First-principles data

With DFT-PBEsol, we obtain for MgZn2O3 (Immm) a volume of 10 Å³/atom.
Calculations on BaSrGa4 (F-43m) with MS-PBEl yield a density of states within about 0.2 eV of the Fermi level of 0.546 states/eV per atom.
With DFT-PBEsol, we obtain for intermetallic MoW3Ir2Cu2 (C222, orthorhombic) a volume of 14 Å³/atom.
Calculations on cesium sodium potassium iodide (CsNaK2I4) (P2/m, monoclinic) with r²SCAN+rVV10 yield a volume of 44 Å³/atom.
Calculations on intermetallic MoCo2 (Cmcm, orthorhombic) with DFT-HSE06 yield a volume of 12 Å³/atom.
With MACE-MPA-0 (machine-learned potential), we obtain for Mg2ZrS3O (Cm) an elastic Debye temperature of 316.3 K.
With DFT-HSE06, we obtain for hexagonal niobium diboride (+1.2% shear strain between [11-20] and [0001]) a density of states within about 0.2 eV of the Fermi level of 0.282 states/eV per atom, a mean Fermi velocity of 9.848 10⁵ m/s, an energy relative to the unstrained cell of 0.878 meV/atom and a shear stress of 2.754 GPa.
With DFT-r2SCAN, we obtain for ordered Ba2Mg0.5Zn0.5 (P4/mmm, tetragonal) a density of 3.761 g/cm³, a mean distance to the nearest neighbour of 3.635 Å, a lattice constant a of 4.248 Å, a lattice constant c of 15.63 Å and a mean distance from the Zn site to its 8 nearest neighbours of 3.547 Å.
Calculations on Bi2O2Se (I4/mmm) (at 5 GPa) with DFT (LDA) yield a volume of 17 Å³/atom. Measurements on Bi2O2Se (I4/mmm) at ambient pressure find a volume of 18.49 Å³/atom (diffraction).
Calculations on intermetallic Mg2PtZn (Fm-3m, cubic) with DFT-PBEsol yield a formation energy of -0.5 eV/atom.
Calculations on intermetallic VPd7 (Fm-3m, cubic) with DFT-r2SCAN yield a density of 11.14 g/cm³, a mean distance to the nearest neighbour of 2.758 Å, a lattice constant a of 7.800 Å and a mean distance from the Pd site to its 12 nearest neighbours of 2.758 Å.
Calculations on Pt2Cu3 (C2/m) with MACE-MPA-0 (machine-learned potential) yield a shear modulus (Hill average) of 52.52 GPa, a Young's modulus (Hill average) of 142.9 GPa, a Poisson's ratio (Hill average) of 0.361, a longitudinal speed of sound in a polycrystal of 4.115 km/s, a transverse speed of sound in a polycrystal of 1.921 km/s and an elastic Debye temperature of 270.1 K.
Calculations on intermetallic Ru2Ga3 (I4/mmm, tetragonal) (+1.5% uniaxial strain along [100], other dimensions held) with r²SCAN+D3(BJ)-ATM+SOC yield a density of states within about 0.2 eV of the Fermi level of 0.345 states/eV per atom, an energy relative to the unstrained cell of 3.036 meV/atom and a uniaxial stress, positive in tension of 4.598 GPa.
With DFT-PBEsol, we obtain for titanium nickel copper silicide (TiNiCuSi2) (I-4m2, tetragonal) a density of states within about 0.2 eV of the Fermi level of 0.387 states/eV per atom, a shear modulus (Hill average) of 68.54 GPa, a Young's modulus (Hill average) of 181.2 GPa, an elastic constant C11 of 211.2 GPa, an elastic constant C12 of 137.9 GPa and an elastic constant C13 of 137.4 GPa.
Calculations on MoWNb2S4Se4 (Pmm2, orthorhombic) with r²SCAN+D3(BJ) yield a formation energy of -1.0 eV/atom.
With PET-OMAD-S (machine-learned potential), we obtain for CdZn5SSe5 (Cm, monoclinic) a formation energy of -0.7 eV/atom.
Calculations on Pt3Rh (Pm-3m) (at 6 GPa) with SCAN yield a density of states within about 0.2 eV of the Fermi level of 1.601 states/eV per atom and a mean Fermi velocity of 3.566 10⁵ m/s.
Calculations on CuAu-ordered copper thiogallate with PET-OMAD-S (machine-learned potential) yield a formation energy of -0.6 eV/atom.
Calculations on strontium bismuth sulfide (SrBi2S6) (P-31m, trigonal) (+2% uniaxial strain along [1-100]) with DFT-r2SCAN yield an energy relative to the unstrained cell of 1.035 meV/atom and a uniaxial stress, positive in tension of 0.559 GPa.
Calculations on manganese germanide (Mn5Ge) (P-3m1, trigonal) with DFT-HSE06 (remark: without LO-TO splitting) yield a highest zone-center phonon of 236 cm-1.
Calculations on ScInSb2Se6 (R3m, rhombohedral) with rVV10 (remark: doubtful: the gap is so narrow that the bands may be inverted) yield a hole mass (harmonic mean over directions) of 0.453 m_e.
Calculations on Sn4GeS5 (I4) with WC (remark: doubtful: it includes the strain energy of another functional's geometry) yield a formation energy of -0.5 eV/atom.
With vdW-DF3-opt1, we obtain for Cd2Ge2P3As (C2, monoclinic) (remark: doubtful: it includes the strain energy of another functional's geometry) a formation energy of -0.1 eV/atom.
Calculations on intermetallic Hf2Sn (I4/mmm, tetragonal) with DFT (LDA) yield a formation energy of -0.4 eV/atom.